We ran r²SCAN+rVV10 on LaZn3As3 (Pnma) and found that its enthalpy of formation is -0.71 eV/atom.
We ran DFT (r2SCAN) on Ti3PtN (Cmcm) and found that its G-modulus is 97 GPa and its Young's modulus of elasticity is 251 GPa.
We ran r²SCANh on Dy2MnPdO6 (P21/c) (remark: 4f levels left out) and found that its calculated energy gap is 1.96 eV.
We ran r²SCAN+rVV10 on PtAu2Sn4 (R-3m) and found that its V/N is 22.7 Å³ per atom.
When the point defect V_Ag^× in delafossite AgScO2 is calculated with DFT (r2SCAN), the vacancy-induced Δμ_tot is 0.00 μ_B.
When ordered GeSe0.875S0.125 (P-1) is calculated with phonons at Γ and the response to a field (r²SCAN+rVV10), the relative permittivity εr (static, AMSET input) is 18.9 and the effective polar-mode energy Epo is 26 meV.
In the lab, SnO2 (Pbcn) shows a band gap of 3.74 eV (film, optical transmission). We ran hybrid DFT (HSE06) on alpha-PbO2-type SnO2 and found that its calculated minimum vertical gap between the valence and conduction bands is 3.13 eV.
When CeFe4Al8 (I4/mmm) is calculated with DFT (r2SCAN), the largest site-resolved magnetic moment is 2.13 μ_B, the spontaneous magnetization is 0.02 T and the absolute spin polarisation at the Fermi level is 1 %.
Experiment gives GeSeS (α) a density of 4 g/cm³. We ran r²SCAN+rVV10 on GeSeS (P21/c) and found that its calculated density is 3.95 g cm⁻³, its E_compound − E_competing phases is 7 meV per atom and its crystal binding energy relative to isolated atoms is 3.62 eV/atom.
When CoNi4Be (P4/mmm) is calculated with OFR2, the calculated density is 8.50 g cm⁻³ and the DOS at EF is 0.79 per eV per atom.
When yavapaiite-type BaZr(PO4)2 is calculated with r²SCAN+rVV10, the enthalpy of formation is -3.12 eV/atom.
When Ca2VN3 (C2/c) is calculated with r²SCAN+rVV10, the calculated energy gap is 1.99 eV.